DFT results

PBEsol run on LiSr2(SO4)2(OH) (P31) finished: volume = 13 Å³/atom
r²SCAN+U run on Rb2NaCeF6 (Fm-3m) finished: density = 4.02 g/cm³, energy above competing phases = 42 meV/atom
r2SCAN run on SrIrO4 (C2/c), neutral O vacancy, O-rich finished: defect formation energy = 1.8 eV
r2SCAN run on (101̄) Er₄Mg₃Si₂ surface (P2/m) finished: surface energy = 1.0 J/m2
r²SCAN+U+rVV10 run on Cs2Y2Ti3O10 (P21/c) finished: energy of formation = -3.3 eV/atom
HSE06 run on triclinic La₂W₂O₉ finished: net moment = 0.0 μB/atom
r²SCAN+rVV10, against HSE06's band edges run on wurtzite BAs (P63mc), interstitial H finished: defect's donor level, below the conduction-band bottom = 1.53 eV, defect's acceptor level, above the valence-band top = 0.65 eV, defect's deepest level, from the nearer band edge = 0.65 eV, formation energy of interstitial H⁺ at the valence-band top = 2.66 eV
HSE06 run on Cs₂Mg₂Se₂S (I4/mmm) finished: net moment = 0.0 μB/atom
r2SCAN run on SmAg7Mn7ScF48 (P1) finished: volume = 13 Å³/atom
r2SCAN run on Ge₂IrO₆ (Cmmm) finished: density = 8.14 g/cm³, energy above competing phases = 55 meV/atom, cohesive energy = 5.02 eV/atom, states at Fermi level = 0.12 per eV per atom
a search for hops corrected in HSE06 (with a learned potential, which alone relaxed some or all structures) run on BiRhTeO₆ (P3̄1c), ion: O, by: vacancy, directions: 1 (remark: here with no correction for the supercell's size) finished: migration barrier for O by vacancies along the easiest path, by HSE06 = 1.87 eV
PBEsol run on Sc₃Nb₂Si₃ (P6₃/mcm) finished: computed band gap = 0.0 eV
r2SCAN run on Y7In3O2 (Cmmm) finished: energy of formation = -1.4 eV/atom
r2SCAN run on K₂Nb₃S₆ (P6₃/mcm) finished: net moment = 0.0 μB/atom
r²SCAN+rVV10 run on SrCd₂As₂ (P3̄m1) finished: net moment = 0.0 μB/atom
HSE06 run on Gd2MoO6 (C2/c) finished: computed least direct gap = 3.46 eV; vs expt.: band gap = 3.28 eV (powder, absorption edge from reflection spectrum)
r2SCAN run on (131) Zr₃FeN surface (Cmcm) finished: surface energy = 2.0 J/m2
r2SCAN run on Hf₁₅Ti₄₇CuSi (Pm) finished: largest atomic moment = 0.28 μB, magnetisation = 0.00 T, size of the spin polarisation at Fermi level = 1 %
r²SCAN+rVV10 run on ThMo₆Se₈ (R3̄), neutral missing selenium atom (v_Se), Se-rich regime finished: defect formation energy = 3.3 eV
r²SCAN+U run on Ba₃Cr₂O₈ (C2) finished: volume = 16 Å³/atom; vs expt.: Ba3Cr2O8 (R-3m): volume = 15.68 Å³/atom (296 K, diffraction)
r2SCAN run on Pd₅Cu₂Ga (P4/mmm) finished: energy of formation = -0.3 eV/atom
HSEsol run on Mg₈Hg₃SnTe₁₂ (Cm) finished: computed band gap = 0.8 eV
DD-RSH-CAM with spin-orbit coupling run on Tl₂HgCdInTa₃O₁₄ (C2/c) finished: computed excess of the least direct gap over the band gap by DD-RSH-CAM = 0.02 eV
r2SCAN run on FeAlN₂ (P3m1) finished: energy of formation = -0.8 eV/atom